face-centered cubic Hf | PBEsol | bulk resistivity at room temperature 28.1 micro-ohm cm [measured: Hf (P63/mmc): resistivity = 35 μΩ cm (293 K)]
AlCuNiTa in No. 99 | r2SCAN | bulk resistivity at room temperature 18.9 micro-ohm cm
Cu₃Pt in No. 221, -1.2% uniaxial strain along [001] | PBEsol (remark: doubtful) | bulk resistivity at room temperature 3.5 micro-ohm cm [measured: unstrained Cu3Pt (Pm-3m): resistivity = 2.7 μΩ cm (298 K, ordered, phonon part only)]
NiAs-type AuSn | r2SCAN | bulk resistivity at room temperature 12.0 micro-ohm cm [measured: resistivity = 8 μΩ cm (298 K)]
AgMo₃ in No. 221 | r2SCAN | bulk resistivity at room temperature 12.1 micro-ohm cm
fluorite-type AuGa₂, +3% biaxial strain in the (001) plane, other dimensions held | r2SCAN | bulk resistivity at room temperature 11.9 micro-ohm cm [measured: unstrained AuGa2 (Fm-3m): resistivity = 12.9 μΩ cm (293 K, quoted from Jan and Pearson)]
AlB2-type B₂Ti in No. 191, -4.5% biaxial strain in the (0001) plane | r2SCAN | bulk resistivity at room temperature 4.6 micro-ohm cm [measured: unstrained B2Ti (P6/mmm): resistivity = 6.6 μΩ cm (single crystal, 298 K, four-point ac impedance)]
MgSc in No. 221, on the lattice of ScAg | PBEsol | bulk resistivity at room temperature 27.8 micro-ohm cm
CPVW in No. 160 | PBEsol | bulk resistivity at room temperature 39.5 micro-ohm cm
fcc Cu, at 1.5 GPa | r2SCAN | bulk resistivity at room temperature 1.7 micro-ohm cm [measured: Cu (Fm-3m) at ambient pressure: resistivity = 1.673 μΩ cm (293 K)]
A15 AuZr₃ | PBEsol | bulk resistivity at room temperature 48.5 micro-ohm cm
TaW2N3 in P-6m2 | PBEsol | bulk resistivity at room temperature 39.7 micro-ohm cm
FNa₂ in No. 164 | r2SCAN | bulk resistivity at room temperature 5.0 micro-ohm cm
IrO₂ in No. 136, +2.4% biaxial strain in the (001) plane | r2SCAN | bulk resistivity at room temperature 10.3 micro-ohm cm [measured: unstrained IrO2 (P42/mnm): resistivity = 30 μΩ cm (295 K)]